Calculated properties

According to DFT-r2SCAN, tetragonal CuFeVS₄ (P4̄2c, tetragonal) has a decomposition energy (negative if stable) of 77 meV/atom.
In experiments on Ti2P (phase not stated), the density is 4.67 g/cm³ (X-ray). At the DFT-r2SCAN level, hexagonal Ti₂P (P6̄2m, hexagonal) shows a ρ of 4.77 g/cm3, a decomposition energy (negative if stable) of 13 meV/atom, a cohesive energy per atom of 5.40 eV/atom and a DOS(EF) of 0.90 per eV per atom.
At the DFT-r2SCAN level, rhombohedral RaSrTh₂O₆ (R3, rhombohedral) shows a formation energy of -3.58 eV/atom.
At the DFT-r2SCAN level, monoclinic Cu₄PtO₅ (P2/m, monoclinic) shows a largest local moment of 0.65 μ_B, a μ_0M_s of 0.00 T and an energy gain of the FM state over the most stable alternative spin configuration of -31 meV per magnetic atom.
In experiments on LiGaS2 (Pna21), the density is 2.94 g/cm³ (calculated X-ray density). At the DFT-r2SCAN level, orthorhombic LiGaS₂ shows a ρ of 2.91 g/cm3, a decomposition energy (negative if stable) of -103 meV/atom and a cohesive energy per atom of 3.77 eV/atom.
At the DFT-r2SCAN level, tetragonal KNi₂TeS (I4mm, tetragonal) shows a ρ of 5.04 g/cm3, a decomposition energy (negative if stable) of 26 meV/atom, a cohesive energy per atom of 3.69 eV/atom and a DOS(EF) of 0.40 per eV per atom.
At the DFT-HSE06 level, rhombohedral LaYO₃ (R3̄, rhombohedral) shows a theoretical direct band gap of 5.88 eV.
At the DFT-r2SCAN level, hexagonal Ba₂Ca₃AuSb₃ (P6₃cm, hexagonal) shows a formation energy of -1.16 eV/atom.
According to r2SCAN+U+rVV10, rhombohedral NiCrO₃ (R3c, rhombohedral) has a net magnetization of 0.80 μB/atom.
As measured, BaCu2SiSe4 (trigonal) has a density of 5.281 g/cm³ (single crystal, calculated from X-ray cell). According to DFT-PBE, orthorhombic BaCu₂SiSe₄ (Ama2, orthorhombic) has a ρ of 5.01 g/cm3, a decomposition energy (negative if stable) of -4 meV/atom and a cohesive energy per atom of 3.79 eV/atom.
When GaPO4 (trigonal, P3121) is measured, the formation enthalpy is -1413 kJ/mol. At the DFT-r2SCAN level, GaPO4 (C2221) shows a formation energy of -2.31 eV/atom.
According to r2SCAN+rVV10, harmonic, trigonal BaRu₂O₆ (P3̄1m, trigonal) (element: Ru) has a lowest zone-centre optical mode frequency calculated with r2SCAN (negative if imaginary) of 97 cm-1, a maximum Γ-point phonon frequency ω_max (r²SCAN, no non-analytic term correction) of 656 cm-1, a DFT (r2SCAN) frequency of the lowest-lying period-doubling lattice mode (imaginary taken as negative) of 24 cm-1, a max. imag. phonon freq. (r2SCAN, listed as negative, 0 if none) of 0 cm-1, an upper limit of the r2SCAN phonon spectrum of 671 cm-1 and an average phonon frequency (r2SCAN) of 353 cm-1.
According to DFT-r2SCAN, orthorhombic CoPd₂ (Immm, orthorhombic) has a formation energy of 0.01 eV/atom.
According to DFT-r2SCAN, TlFeO3 (P63/mmc) has a formation energy of -1.21 eV/atom.
At the DFT-r2SCAN level, hexagonal Eu₂BiAs (P6₃/mmc, hexagonal) shows a ρ of 7.63 g/cm3, a decomposition energy (negative if stable) of 77 meV/atom, a cohesive energy per atom of 3.51 eV/atom and a DOS(EF) of 1.61 per eV per atom.
At the DFT-r2SCAN level, monoclinic LiYS₂ (Cm, monoclinic) (spin-paired calculation) shows a ρ of 3.19 g/cm3 and a cohesive energy per atom of 4.99 eV/atom.
According to DFT-r2SCAN, YAuSi (P63/mmc) has a ρ of 8.40 g/cm3, a decomposition energy (negative if stable) of -29 meV/atom, a cohesive energy per atom of 4.99 eV/atom and a DOS(EF) of 0.44 per eV per atom.
According to DFT-HSE06, scheelite-type ThGeO₄ has a theoretical bandgap of 6.13 eV.
According to DFT-r2SCAN, Zr2In (Cmmm) has a ρ of 7.33 g/cm3, a decomposition energy (negative if stable) of 45 meV/atom, a cohesive energy per atom of 4.90 eV/atom and a DOS(EF) of 0.91 per eV per atom.
According to DFT-r2SCAN, hexagonal Hf₃Ta₂Ga₄ (P6₃/mcm, hexagonal) has a volume per atom of 17.6 Å³ per atom.
In experiments on Th2SbN2 (I4/mmm), the volume is 22.25 Å³/atom (diffraction). At the r2SCAN+rVV10 level, tetragonal Th₂SbN₂ (I4/mmm, tetragonal) shows a volume per atom of 22.5 Å³ per atom.
According to DFT-r2SCAN, orthorhombic AgFeSe₂ (Pna2₁, orthorhombic) has a volume per atom of 24.1 Å³ per atom.
At the DFT-r2SCAN level, hexagonal SrSb (P6₃/mmc, hexagonal) shows a volume per atom of 37.5 Å³ per atom.
At the DFT-r2SCAN level, orthorhombic CePtIn₄ (Cmcm, orthorhombic) shows a volume per atom of 23.8 Å³ per atom.